With r²SCAN+rVV10, we obtain for C4H3AgN2O (space group P2_1/c) an average volume per atom of 9.8 Å³/atom. In experiments on C4H3AgN2O (P21/c), the volume is 10.41 Å³/atom (298 K, diffraction).
With r2SCAN, we obtain for Sr7Ru4O19 (space group C2/m) an average volume per atom of 12.8 Å³/atom.
With r²SCAN+rVV10, we obtain for Y6CoBr10 (space group P-1) an average volume per atom of 30.1 Å³/atom.
With r²SCAN+U, we obtain for Cr4OF11 (space group P1) an average volume per atom of 11.4 Å³/atom.
Calculations on NiRh2Se4 (space group C2/m) with r2SCAN yield an average volume per atom of 18.4 Å³/atom. Measurements on it find a volume of 17.75 Å³/atom (diffraction).
With r2SCAN, we obtain for ordered Cd0.75Zn0.25O (space group Pmn2_1) an average volume per atom of 15.0 Å³/atom.
Calculations on rock-salt SnS (space group Fm-3m) with r2SCAN yield an average volume per atom of 24.5 Å³/atom. Experiment gives it a volume of 24.39 Å³/atom (diffraction).
With r²SCAN+rVV10, we obtain for C2H6KN4O4P (space group Fdd2) an average volume per atom of 9.8 Å³/atom.
With r²SCAN+rVV10, we obtain for MgCdSe2 (space group P3m1) an average volume per atom of 27.2 Å³/atom.
With r2SCAN, we obtain for Al4Sb2O9 (space group Pbam) an average volume per atom of 11.7 Å³/atom.
Calculations on Sc3RhC4 (space group C2/m) with r2SCAN yield an average volume per atom of 11.6 Å³/atom. In experiments on Sc3RhC4 (C2/m), the volume is 11.55 Å³/atom (diffraction).
With r2SCAN, we obtain for Zr2CN (space group R-3m) an average volume per atom of 12.6 Å³/atom.
Calculations on Na2LiAlP2 (space group Cmce) with r2SCAN yield an average volume per atom of 18.8 Å³/atom. When it is measured, the volume is 19.00 Å³/atom (diffraction).
With r²SCAN+rVV10, we obtain for Ba4In2Te2Se5 (space group P4/mbm) an average volume per atom of 32.3 Å³/atom.
With r2SCAN, we obtain for Bi7O5F11 (space group C2) an average volume per atom of 14.9 Å³/atom. In experiments on Bi7O5F11 (C2), the volume is 14.85 Å³/atom (293 K, diffraction).
With r²SCAN+rVV10, we obtain for InTe2Se (space group P2_1/m) an average volume per atom of 29.7 Å³/atom.